First-principles data

AgCd2AlSe4 in I-4, at 2 GPa | HSE06 | calculated band gap: 1.8 eV
rhombohedral TlLaSTe in R3m, in the unit cell of KLaSTe | r²SCAN | mean distance to the nearest neighbour: 3.096 Å | mean distance from the Tl site to its 6 nearest neighbours: 3.433 Å
tetragonal cesium magnesium arsenide CsMg4As3 in P4/mmm | vdW-DF3-opt1 | hole mass (harmonic mean over directions): 0.474 m_e
tetragonal MgZrGa2 intermetallic in P4/mmm | PET-OMAD-S (machine-learned potential) | elastic constant C44: 56.31 GPa | Poisson's ratio (Hill average): 0.235 | longitudinal speed of sound in a polycrystal: 4.895 km/s | transverse speed of sound in a polycrystal: 2.881 km/s | elastic Debye temperature: 366.2 K
AlB2-type ScZn2 | PET-OMat-S (machine-learned potential) | volume: 18 Å³ per atom
orthorhombic sodium silver chloride Na2AgCl3 in Immm, -2% equibiaxial strain in (001) | PBEsol+D3(BJ) | energy relative to the unstrained cell: 3.274 meV/atom | mean in-plane stress, positive in tension: -1.222 GPa
tetragonal Al5AsSb4 in I-4m2 | r²SCAN | transverse speed of sound in a polycrystal: 2.888 km/s | elastic Debye temperature: 314.1 K
rhombohedral silver aluminum selenide AgAlSe2 in R-3m | PBEsol | volume: 23 Å³ per atom [measured: AgAlSe2 (I-42d): volume = 23.83 Å³/atom (diffraction)]
LuTaN2 in P63/mmc | TM | volume: 12 Å³ per atom
trigonal calcium cobalt oxide CaCo2O6 in P-31m, in the unit cell of CaIr2O6 | r²SCAN (remark: without LO-TO splitting) | top optical phonon: 610 cm⁻¹
rhombohedral Na5Al2 intermetallic in R-3m | SevenNet-0 (machine-learned potential) | volume: 28 Å³ per atom
Al, -2.4% axial strain in the [111] direction | LAK | resistivity times mean free path, ρλ (in the basal plane): 5.303 10⁻¹⁶ Ω m² | resistivity times mean free path, ρλ (along c): 5.864 10⁻¹⁶ Ω m²
Ba3Mg2 in P-3m1 | WC | density of states within about 0.2 eV of the Fermi level: 0.944 states/eV per atom
cubic Mo6CoCu intermetallic in Pm-3 | PBEsol | density: 10.20 g/cm³ | mean distance to the nearest neighbour: 2.478 Å | lattice constant a: 4.844 Å | mean distance from the Co site to its 12 nearest neighbours: 2.703 Å
rhombohedral magnesium mercury sulfide MgHgS2 in R3m, pressurized to 3 GPa | PBEsol (remark: without LO-TO splitting) | top optical phonon: 360 cm⁻¹
orthorhombic zinc cadmium telluride ZnCdTe2 in Pmn2_1 | HSE06 (remark: doubtful: it includes the strain energy of another functional's geometry) | energy of mixing from ZnTe and CdTe in the P42/mnm structure: 18.56 meV/atom